Computed values

formula  space group  system  functional  remark  result  experimental value
SnCdCu$_{2}$Se$_{4}$  C2  -  r2SCAN  -  lattice parameter along the a axis 8.205 Å; b 11.69 Å; c-axis lattice parameter 5.801 Å; density 5.691 g/cc; average nearest-neighbor distance 2.466 Å  SnCdCu2Se4 (tetragonal, I-42m): density = 5.78 g/cm³ (calculated from lattice parameters, X-ray)
monoclinic WZnO$_{4}$  -  +2% axial strain in the [001] direction  HSE06  -  lattice parameter along the a axis 4.675 Å; b 5.700 Å; c-axis lattice parameter 5.029 Å; density 7.764 g/cc; average nearest-neighbor distance 1.874 Å; shortest O–neighbor distance in the first coordination shell 1.786 Å  WZnO4 (P2/c): a = 4.698, b = 5.722, c = 4.928 Å (powder XRD, on the paper's own axes); unstrained WZnO4 (P2/c): density = 7.87 g/cm³
RbCdInI4Br2  C2  -1.5% biaxial strain in the (001) plane  HSE06  -  lattice parameter along the a axis 7.213 Å; b 12.98 Å; c-axis lattice parameter 8.254 Å; density 4.225 g/cc; average nearest-neighbor distance 2.891 Å; shortest I–neighbor distance in the first coordination shell 2.908 Å  -
Fe$_{4}$Mn  C2/m  -  PBEsol  -  lattice parameter along the a axis 11.56 Å; b 3.962 Å; c-axis lattice parameter 2.408 Å; density 8.461 g/cc; average nearest-neighbor distance 2.408 Å; conventional unit cell angle β 98.02 deg  -
Ti$_{2}$ScCaBa$_{2}$O$_{9}$  P$\bar{3}$m1  -  r2SCAN  -  lattice parameter along the a axis 5.666 Å; c-axis lattice parameter 6.963 Å; density 5.141 g/cc; average nearest-neighbor distance 2.128 Å  -
GaPt$_{2}$Sc$_{3}$  Immm  -  r2SCAN  -  lattice parameter along the a axis 3.554 Å; b 4.323 Å; c-axis lattice parameter 14.68 Å; density 8.759 g/cc; average nearest-neighbor distance 2.721 Å; shortest Ga–neighbor distance in the first coordination shell 2.798 Å  -
AlPt$_{2}$Ti  P4/mmm  -  r2SCAN  -  lattice parameter along the a axis 2.852 Å; c-axis lattice parameter 7.261 Å; density 13.08 g/cc; average nearest-neighbor distance 2.668 Å; shortest Al–neighbor distance in the first coordination shell 2.621 Å; distance from aluminum to the furthest atom in its first coordination sphere 2.852 Å  -
AlSiSb  P3m1  biaxial ε$_{∥}$ = -1.5%, (11$\bar{2}$0) plane  r2SCAN  -  lattice parameter along the a axis 4.149 Å; c-axis lattice parameter 10.25 Å; density 3.799 g/cc; average nearest-neighbor distance 2.520 Å; shortest Si–neighbor distance in the first coordination shell 2.437 Å; distance from silicon to the furthest atom in its first coordination sphere 2.581 Å  -
PbO$_{2}$  Pnma  +2% axial strain in the [010] direction  r2SCAN  -  lattice parameter along the a axis 7.986 Å; b 3.592 Å; c-axis lattice parameter 5.645 Å; density 9.812 g/cc; average nearest-neighbor distance 2.208 Å; shortest Pb–neighbor distance in the first coordination shell 2.207 Å  unstrained PbO2 (plattnerite (rutile type), P42/mnm): density = 9.42 g/cm³
bcc SF$_{6}$  Im$\bar{3}$m  under 8 GPa pressure  HSE06+D3  doubtful: the pseudopotential, basis or grid may have caused an error  lattice parameter along the a axis 5.329 Å; density 3.206 g/cc  SF6 (Im-3m) at ambient pressure: a = 5.89 Å (190 K, neutron powder diffraction); SF6 (phase not stated) at ambient pressure: density = 2.51 g/cm³ (solid)
VSc$_{2}$AsO$_{8}$  Amm2  biaxial ε$_{∥}$ = +1.5%, (001) plane  HSE06  -  lattice parameter along the a axis 6.745 Å; b 5.692 Å; c-axis lattice parameter 8.281 Å; density 3.591 g/cc; average nearest-neighbor distance 1.748 Å; shortest O–neighbor distance in the first coordination shell 1.649 Å  -
GdYP2  R-3m  +2.4% biaxial strain in the (0001) plane  PBEsol  -  lattice parameter along the a axis 4.075 Å; c-axis lattice parameter 19.12 Å; density 5.582 g/cc; average nearest-neighbor distance 2.839 Å; shortest P–neighbor distance in the first coordination shell 2.837 Å; distance from phosphorus to the furthest atom in its first coordination sphere 2.846 Å  -